Simulation summary

| crystal | symmetry | system | theory | remark | result | expt. |
|---|---|---|---|---|---|---|
| MgCuO2 | Cm | - | DFT (r2SCAN) | - | net magnetic moment 0.2 μB per atom | - |
| Ge2SSe | Amm2 | - | SevenNet-l3i5 (machine-learned potential) | doubtful: it includes the strain energy of another functional's geometry | formation energy -0.2 eV per atom | - |
| C | - | sheet, -1% uniaxial strain in its plane, at right angles to a shortest lattice vector | non-SCC DFTB+LJ (tight binding) | doubtful: the k-mesh, or the interpolation on it, may be too coarse; without LO-TO splitting | highest zone-center phonon frequency 1800 cm⁻¹ | - |
| Bi3PO7 | P-1 | - | SevenNet-0+D3(BJ) (machine-learned potential) | - | shear modulus (Hill average) 42.71 GPa; Young's modulus (Hill average) 110.5 GPa; Poisson's ratio (Hill average) 0.294; longitudinal speed of sound in a polycrystal 4.059 km/s; transverse speed of sound in a polycrystal 2.194 km/s; elastic Debye temperature 309.3 K | - |
| RbYCr2O6 | P4/mmm | alternating spin-up and spin-down (001) planes | DFT (PBE) | - | volume 11 Å³ per atom | - |
| cubic perovskite SrTiO3 | - | initialized in Pm-3m symmetry | SevenNet-l3i5 (machine-learned potential) | - | energy relative to the P4mm structure 1.18 meV/atom | - |
| BaSrHfSnO6 | P4/nmm | - | DFT (PBEsol) | - | bulk modulus 163 GPa | - |
| Pb3SnSeTe3 | P4/mmm | - | DFT (PBEsol) | - | shear modulus (Hill average) 28.16 GPa; Young's modulus (Hill average) 70.67 GPa; elastic constant C11 85.63 GPa; elastic constant C12 53.74 GPa; elastic constant C13 6.11 GPa; elastic constant C33 129.0 GPa | - |
| La3FeAl2O9 | P4/mmm | ε_biax = +1% in the (110) plane | SevenNet-0 (machine-learned potential) | - | energy relative to the unstrained cell 2.426 meV/atom; mean in-plane stress, positive in tension 3.357 GPa | - |
| defect chalcopyrite CdIn2Te4 | I-4 | with the lattice vectors of CdGa2Te4 | PBE0 | - | calculated smallest direct gap 2.202 eV | unstrained CdIn2Te4 (I-4): smallest direct gap = 1.25 eV (293 K, unpolarized, optical absorption) |
| Ba3Mn2O8 | R-3m | +1.5% strain applied along the [0001] axis | DFT (PBEsol) | - | mean transverse strain -0.484 % | - |
| Zn6S5Se | P3m1 | ε_biax = -2% in the (0001) plane | DFT (PBEsol) | - | mean electron effective mass 0.16 electron masses | - |
| PbTiO3 | Pm-3m | at a pressure of 8 GPa | PBEsol+U | - | volume 12 Å³ per atom | PbTiO3 (P4mm) at ambient pressure: volume = 12.67 Å³/atom (158 K, diffraction) |
| ScNbN2Br2 | - | isolated sheet | DFT (PBE) | doubtful | electron affinity 6.0 eV | - |
| Ga5AlAs6 | P3m1 | -1.6% strain applied along the [1-100] axis | PET-OMAD-S (machine-learned potential) | - | volume 23 Å³ per atom | - |
| In2SeS | - | sheet, +1.2% biaxial strain in its plane | DFT (r2SCAN) | - | calculated band gap 1.8 eV | - |
| Cs2MgH2F2 | I4/mmm | -1.5% strain applied along the [001] axis | DFT (PBEsol) | - | energy relative to the unstrained cell 0.602 meV/atom; uniaxial stress, positive in tension -0.523 GPa | - |
| B2 GdZn | - | at a pressure of 4 GPa | DFT (PBE) | - | net magnetic moment 3.7 μB per atom | GdZn (CsCl type, Pm-3m) at ambient pressure: saturation moment per atom = 3.35 μB |
| Ti4TeS3 | P-6m2 | +4.5% shear strain between [1-100] and [11-20] | GFN1-xTB (tight binding) | - | density of states within about 0.2 eV of the Fermi level 4.488 states/eV per atom | - |
| KYF4 | R-3m | - | HSE06@PBE | - | calculated band gap 9.2 eV | - |
| MoIr3 | Pm-3m | - | DFT (PBEsol) | - | density of states within about 0.2 eV of the Fermi level 0.779 states/eV per atom; mean Fermi velocity 4.678 10⁵ m/s | - |
| alpha-ZrSi | Pnma | - | DFT-LDA | - | volume 17 Å³ per atom | volume = 17.41 Å³/atom (diffraction) |
| Hf2ZrNbN4 | Cmmm | -4.5% strain applied along the [001] axis | DFT (r2SCAN) | - | volume 11 Å³ per atom | - |
| TaVC2 | R-3m | - | DFT-LDA | - | density of states within about 0.2 eV of the Fermi level 0.421 states/eV per atom; mean Fermi velocity 4.805 10⁵ m/s | - |